DFT results

Within r2SCAN, D03 CoFe3 is found to have a formation energy of -0.12 eV/atom. In the lab, AgI (phase not stated) shows a formation enthalpy of -61.84 kJ/mol (298 K). Within r2SCAN+D4, AgI (silver(I) iodide) in P3221, no. 154 is found to have a formation energy of -0.26 eV/atom. Within r2SCAN, Ga3Pt10Zn7 in Pmm2, no. 25 is found to have a formation energy of -0.62 eV/atom. Within r2SCANh, Si4TaW in F222, no. 22 is found to have a formation energy of -0.30 eV/atom. Within r2SCAN, Be2B2O5 in Pna21 is found to have a formation energy of -2.75 eV/atom. Within r2SCAN+U, TbBiV2W2O12 in Pc is found to have a formation energy of -2.50 eV/atom. Within r2SCAN, Na2S4TiZn in I-4, no. 82 is found to have a formation energy of -1.32 eV/atom. O8Sn3Zr in P2/c, no. 13 was studied in r2SCAN, where its formation energy equals -2.31 eV/atom. Within r2SCAN+rVV10, Cu3KS2 in R-3m, no. 166 is found to have a formation energy of -0.54 eV/atom. Mg3TeO6 (magnesium orthotellurate) in R-3, no. 148 was studied in r2SCAN, where its formation energy equals -2.34 eV/atom. When Tl2O (R-3m) is measured, the formation enthalpy is -178.7 kJ/mol (298 K). Tl2O in P-3m1 was studied in HSE06+D3, where its formation energy equals -0.48 eV/atom. Ca11Li2S14Si4 in P-3m1, no. 164 was studied in r2SCAN+rVV10, where its formation energy equals -1.96 eV/atom. Within r2SCAN+U, Cr2MgO9P2 in Pnma, no. 62 is found to have a formation energy of -2.57 eV/atom. Rb2SnTe4 in C2/m, no. 12 was studied in r2SCAN+rVV10, where its formation energy equals -0.67 eV/atom. Within r2SCAN, SSi8Zn in R3m, no. 160 is found to have a formation energy of -0.13 eV/atom. Within r2SCAN, ErNiSi2Zn in I-4m2, no. 119 is found to have a formation energy of -0.67 eV/atom. Experiment gives MnAl6 (Cmcm) a formation enthalpy of -86.65 kJ/mol. MnAl6 in Cmcm was studied in r2SCAN, where its formation energy equals -0.12 eV/atom. Ba6Hf5O18Ti in Cmmm, no. 65 was studied in r2SCAN, where its formation energy equals -3.61 eV/atom. Within r2SCAN+U, TiTaO4 in P-421m is found to have a formation energy of -3.24 eV/atom. Within HSE06, Cu12O16Si5 in I23, no. 197 is found to have a formation energy of -1.53 eV/atom. Within r2SCAN+rVV10, InNaSb2 in Aem2, no. 39 is found to have a formation energy of -0.26 eV/atom. NaTl2AgMo9Se11 in P-1 was studied in HSE06, where its formation energy equals -0.63 eV/atom. Within r2SCAN, CNTaW in Pmm2, no. 25 is found to have a formation energy of -0.73 eV/atom. Within r2SCAN, InKP2Sn in R3m, no. 160 is found to have a formation energy of -0.39 eV/atom.